{"compound": "CoGeNiSi", "space_group": "Pm", "system": "sheared by +6.75% between the [001] and [010] axes", "method": "PBE", "density of states within about 0.2 eV of the Fermi energy [states/eV per atom]": 0.385}
{"compound": "nickel monosilicide", "space_group": "Pmmn", "method": "PBEsol", "electronic density of states at the Fermi level N(E_F) [states/eV per atom]": 0.268, "mean Fermi speed [10⁵ m/s]": 5.817, "relative energy vs. the Pnma polymorph [meV atom⁻¹]": 42.15}
{"compound": "α-quartz silica", "method": "PBEsol", "polycrystalline transverse sound velocity [km s⁻¹]": 3.916, "Debye temperature (elastic) [K]": 540.6, "experimental value": "transverse speed of sound = 4.09 km/s (295 K, Voigt-Reuss-Hill average of measured elastic constants), Debye temperature = 586 K (quartz, single crystal)"}
{"compound": "Mo2Se8TaZr", "system": "free-standing 2D crystal", "method": "PBE", "work function φ [eV]": 5.5}
{"compound": "ReO3-type tungsten trioxide", "system": "ε_biax = +1% in the (001) plane", "method": "PBE", "remark": "doubtful", "orientationally averaged effective hole mass (harmonic average) [mₑ]": 1.786}
{"compound": "Ru2TaTi", "space_group": "P4/mmm", "system": "at a pressure of 2 GPa", "method": "PBE", "density of states within about 0.2 eV of the Fermi energy [states/eV per atom]": 0.812, "mean Fermi speed [10⁵ m/s]": 3.036}
{"compound": "PtSi4Zr", "space_group": "Amm2", "method": "PET-OMat-S (machine-learned potential)", "remark": "doubtful: it relaxed to a cell whose proportions differ from the given one's by over 8%", "volume [Å^3/atom]": 16}
{"compound": "lithium hydroxide", "space_group": "P4/nmm", "system": "+0.75% axial strain in the [100] direction", "method": "PBE+D3(BJ)", "ε_s": 7}
{"compound": "CoRuSi2", "space_group": "Pmm2", "system": "with the lattice vectors of CoNiSi2", "method": "PBEsol", "magnetization M [μ_B/atom]": 0.1}
{"compound": "BaHfO6Sc2", "space_group": "P4/mmm", "system": "with the lattice vectors of BaAl2HfO6", "method": "PBEsol", "remark": "doubtful", "orientationally averaged effective hole mass (harmonic average) [mₑ]": 0.866}
{"compound": "Br4CuGa", "system": "free-standing 2D crystal, ε_biax = +1% in plane", "method": "PBEsol", "nearest-neighbor distance averaged over all atoms [Å]": 2.543, "thickness d from the bottommost to the topmost atom [Å]": 2.991, "shortest Br nearest-neighbour distance [Å]": 2.471, "maximum distance from Br to its first-shell neighbors [Å]": 2.666}
{"compound": "gamma′-AlNi3", "space_group": "Pm-3m", "system": "on the lattice of MnNi3", "method": "PBE", "density of states within about 0.2 eV of the Fermi energy [states/eV per atom]": 0.961, "spin polarization around the Fermi energy [%]": -33.97, "largest local spin magnetic moment μ_spin [μ_B]": 0.217, "experimental value": "unstrained AlNi3 (cubic Cu3Au type (L1_2), Pm-3m): ordered moment = 0.075 μB (for Ni, magnetisation)"}
{"compound": "As3HfSeZr", "space_group": "P4mm", "system": "ε_biax = +2% in the (110) plane", "method": "LDA", "density of states within about 0.2 eV of the Fermi energy [states/eV per atom]": 0.199, "E(ε) − E(0) [meV atom⁻¹]": 12.48, "⟨σ_∥⟩ (tension positive) [GPa]": 5.133}
{"compound": "Co2Cu2Ni3", "space_group": "R3m", "system": "ε_biax = -1% in the (0001) plane", "method": "AM05", "magnetization M [μ_B/atom]": 0.7}
{"compound": "C2Ge3Si3", "space_group": "Pmm2", "system": "ε_biax = +1.2% in the (001) plane", "method": "GFN1-xTB (tight binding)", "density of states within about 0.4 eV of the Fermi energy [states/eV per atom]": 0.152}
{"compound": "CdHgS2", "space_group": "P4/mmm", "method": "MACE-MPA-0 (machine-learned potential)", "volume [Å^3/atom]": 21}